DFT results

| Formula | Space group | Case | Functional | Remark | Result | experimental value |
|---|---|---|---|---|---|---|
| Nb₂SnNiO₈ | C2/m | - | DFT (LDA) | - | largest spin moment on one atom 1.492 μB | - |
| ordered FeAs₀.₅Sb₀.₅ | Amm2 | - | DFT (PBEsol) | - | longest distance from As to its first shell of neighbours 2.454 Å | - |
| ScSbSeTe2 | - | sheet, -0.5% uniaxial strain along a shortest lattice vector | RPBE | doubtful | electron affinity 4.67 eV | - |
| AuSn3 | I4/mmm | - | DFT (PBEsol) | doubtful | density 9.714 g/cm³; lattice constant c 8.714 Å | - |
| ordered CsCl₀.₆Br₀.₄ | Cmmm | +2% strain applied along the [010] axis | DFT (PBEsol) | - | volume 36.0 Å³/atom | - |
| NbTiN₂ | Imma | - | MACE-MPA-0 (machine-learned potential) | - | shear modulus (Hill average) 120.4 GPa; Young's modulus (Hill average) 316.4 GPa; highest zone-centre vibration of the computed cell 575.3 cm⁻¹; energy relative to the P4/mmm order -17.93 meV/atom; Poisson's ratio (Hill average) 0.314; longitudinal speed of sound in a polycrystal 8.051 km/s | - |
| Pb2TiTaO6 | P4/mmm | +1% uniaxial strain along [100] | DFT (LDA) | - | density of states within about 0.2 eV of the Fermi level 0.295 states/eV per atom | - |
| VAsCl | Amm2 | -3% biaxial strain parallel to (100) | rVV10 | - | density of states within about 0.4 eV of the Fermi level 0.605 states/eV per atom; spin polarisation near the Fermi level 4.19 % | - |
| ZnGeN2 | P3m1 | +0.8% uniaxial strain along [11-20] | DFT (LDA) | - | lowest optical phonon at the zone centre (negative if imaginary) 119.4 cm⁻¹ | - |
| VInSrO₄ | I4mm | pressurized to 5 GPa | DFT (PBEsol) | doubtful: the average over energy may be far from the value at the Fermi level itself, and can even change the other way | density of states within about 0.2 eV of the Fermi level 0.404 states/eV per atom | - |
| ordered Cd₀.₅Mg₀.₅S₀.₅Se₀.₅ | P3m1 | - | DFT (PBE) | - | volume 26.4 Å³/atom | - |
| Sn₃Ba₂ | Immm | +0.8% biaxial strain parallel to (010) | PET-OMat-S (machine-learned potential) | - | energy relative to the unstrained cell 0.937 meV/atom; mean in-plane stress, positive in tension 0.497 GPa | - |
| GeSiO4 | P321 | -2% biaxial strain in the (0001) plane | PET-OMat-S (machine-learned potential) | - | energy relative to the unstrained cell 3.015 meV/atom; mean in-plane stress, positive in tension -1.479 GPa | - |
| ordered Zr₀.₇₅Ti₀.₂₅Se₂ | P4̄3m | - | MACE-MPA-0 (machine-learned potential) | without LO-TO splitting | highest zone-center phonon frequency 238 cm-1 | - |
| ordered Mg₀.₅Zn₀.₅O | Cm | +1.5% strain applied along the [010] axis | rigid-ion Morse (force field) | - | energy relative to the unstrained cell 0.689 meV/atom; uniaxial stress, positive in tension 1.209 GPa | - |
| Ti₂LaNaO₆ | P4/mmm | - | DFT (PBEsol) | doubtful | hole mass (harmonic mean over directions) 1.223 m_e | - |
| ordered TiGe₀.₅Si₁.₅ | C222 | - | DFT (PBEsol) | doubtful: it includes the strain energy of another functional's geometry | formation energy -0.61 eV/atom | - |
| MgNa₂GeO₄ | Pmm2 | - | MACE-MPA-0 (machine-learned potential) | without LO-TO splitting | highest zone-center phonon frequency 589 cm-1 | - |
| Bi₂Te₃ | R3̄m | - | GFN1-xTB (tight binding) | - | volume 30.2 Å³/atom | volume 33.95 Å³/atom (diffraction) |
| ordered In₀.₅Ga₀.₅Sb | Cm | ordered, space group Cm, 54% unlike pairs | PET-MAD-S 1.6+D3(BJ) (machine-learned potential) | - | volume 31.4 Å³/atom | - |
| ordered CoGe₀.₂₅Si₀.₇₅ | R3 | +2.25% shear, axes [0001] and [112̄0] | PW91 | - | calculated band gap 0.00 eV | - |
| Sc₂GeSiO₇ | Cm | - | optB88-vdW | - | mean electron effective mass 2.21 m_e | - |
| SnZrGeSi₃N₈ | R3m | +1.2% strain applied along the [0001] axis | DFT (PBEsol) | - | hole mass (harmonic mean over directions) 0.425 m_e; energy relative to the unstrained cell 1.435 meV/atom; uniaxial stress, positive in tension 3.803 GPa | - |
| TaSi₃C₄ | P3m1 | - | PET-MAD-S 1.6 (machine-learned potential) | - | lowest optical phonon at the zone centre (negative if imaginary) 62.09 cm⁻¹ | - |
| KSn2Cl5 | I4/mcm | - | DFT (PBEsol) | - | calculated smallest direct gap 2.960 eV | - |
| B₈N₇P | Pm | -1.6% strain applied along the [010] axis | DFT (PBEsol) | - | lattice constant a 4.602 Å; lattice constant b 2.592 Å; lattice constant c 8.804 Å; density 3.460 g/cm³; mean distance to the nearest neighbour 1.578 Å; shortest distance from P to its first shell of neighbours 1.764 Å | - |
| Ga₂Zn₂O₅ | P6₃/mmc | - | SevenNet-0 (machine-learned potential) | - | elastic constant C44 45.80 GPa; Poisson's ratio (Hill average) 0.367; longitudinal speed of sound in a polycrystal 6.174 km/s; transverse speed of sound in a polycrystal 2.827 km/s; elastic Debye temperature 421.6 K | - |
| BiPb₁₁ | Pmm2 | +1.6% strain applied along the [001] axis | DFT (PBEsol) | doubtful | density of states within about 0.4 eV of the Fermi level 0.469 states/eV per atom | - |
| NbTaCN | P4/mmm | - | PET-OMat-S (machine-learned potential) | - | volume 11.1 Å³/atom | - |
| ZrTa7C8 | P2/m | at 7.5 GPa | DFT (r2SCAN) | - | density of states within about 0.4 eV of the Fermi level 0.294 states/eV per atom | - |
| Nb₂SrBa₃O₉ | P3̄m1 | - | HSE06@PBE | - | calculated band gap 4.92 eV | - |
| ordered Ga₀.₅Al₁.₅O₃ | R3 | - | DFT (LDA) | - | elastic constant C33 449.6 GPa; elastic constant C44 129.6 GPa; Poisson's ratio (Hill average) 0.253; longitudinal speed of sound in a polycrystal 9.575 km/s; transverse speed of sound in a polycrystal 5.503 km/s; elastic Debye temperature 887.6 K | - |